First-principles data

Zr₄Ta₂NbVGe₄ in #12; PET-OMAD-S (machine-learned potential); polycrystalline shear modulus in the Voigt-Reuss-Hill approximation 61.87 GPa; E_VRH 161.9 GPa; highest Gamma-point phonon wavenumber of the calculated cell 278.0 cm⁻¹; mixing energy relative to Zr₂TaNbGe₂ and Zr₂TaVGe₂ in the Immm structure 10.11 meV atom⁻¹; Hill-averaged Poisson ratio 0.309; longitudinal wave speed c_L in a polycrystal 4.970 km/s
ScHfAg (001) in #62, 18.1 Å slab; rMS-RPBEl (remark: doubtful: it includes the strain energy of another functional's geometry); E_surf 2.0 J/m^2
Ti3Zn3N in Fd-3m, B substituting for N, 1 in 4; HSE; electronic DOS in a window of about ±0.4 eV centered on the Fermi energy 0.530 states/eV per atom
YbFe₂ in #194, point defect Co(Fe) (site 1 of 2), dopant: Co, 4.17%; GGA-PBEsol; spin polarization near the Fermi level -31.52 %; maximum site-projected spin moment 1.592 μ_B
rutile tin dioxide in #136; PBE0+SOC; calculated width of the largest electronic gap close to E_F 3.670 eV; calculated E_gap (HOMO-LUMO) 3.670 eV [lab value: band gap = 3.3 eV (powder, diffuse-reflectance absorption edge)]
VOF₃ (vanadium oxytrifluoride) in #36, two-dimensional crystal, thickness 1 layer; r2SCAN+D3(BJ); heat of formation -2.8 eV/atom
CoPt₅ (101̄0) in #189, 8.2 Å slab; WC; workfunction 5.2 eV
V₃Ir₄Al₈ in #221, point defect Va(Ir)× (14-fold site), supercell size: 30 atoms; MS-PBEl (remark: doubtful: the result may owe much to the strain of another method's geometry); electronic DOS in a window of about ±0.4 eV centered on the Fermi energy 0.432 states/eV per atom; spin polarization near the Fermi level 11.83 %; net spin magnetisation per cell 4.341 μ_B; maximum site-projected spin moment 0.808 μ_B